DFT results

| Formula | Symmetry | experimental value | Functional | Volume [Å³ per atom] |
|---|---|---|---|---|
| rock salt PbSe | - | volume = 28.67 Å³/atom (298 K, diffraction) | HSEsol | 28.3 |
| B6 Ir8 Ni13 Si2 | Fm3̄m, #225 | - | r2SCAN | 10.8 |
| Ti₆Ta₃Au₄C₆H | R3m, #160 | - | r2SCAN | 12.7 |
| Al2 Ho5 Ir2 Th3 | F4̄3m, #216 | - | r2SCAN | 25.7 |
| TiSiS | P4/nmm | - | r2SCAN | 14.9 |
| N2 Zn3 | Pnma, #62 | - | r2SCAN | 10.9 |
| Ag4 Cr1 F7 | P2₁, #4 | - | r2SCAN | 14.0 |
| SrTh(BO3)2 | Pmc21 | - | HSE06 | 12.3 |
| Ge1 O6 Si2 | C2/c, #15 | - | r2SCAN | 12.8 |
| Hg7 Mo1 P13 | P3̄, #147 | - | r2SCAN | 23.0 |
| Ba7 Ca16 P16 Zn1 | P3m1, #156 | - | LAK | 31.2 |
| B2 Se4 Sr1 | Cccm, #66 | - | r2SCAN | 22.8 |
| LaThB4C2 | R-3m | - | r2SCAN | 12.7 |
| Cs1 In1 S6 Se2 Sn3 | P3̄m1, #164 | - | r²SCAN+rVV10 | 31.3 |
| Ti3SiB4 | P-6m2 | - | r2SCAN | 10.2 |
| Ge3 Ni4 P9 | R3̄, #148 | - | r2SCAN | 15.4 |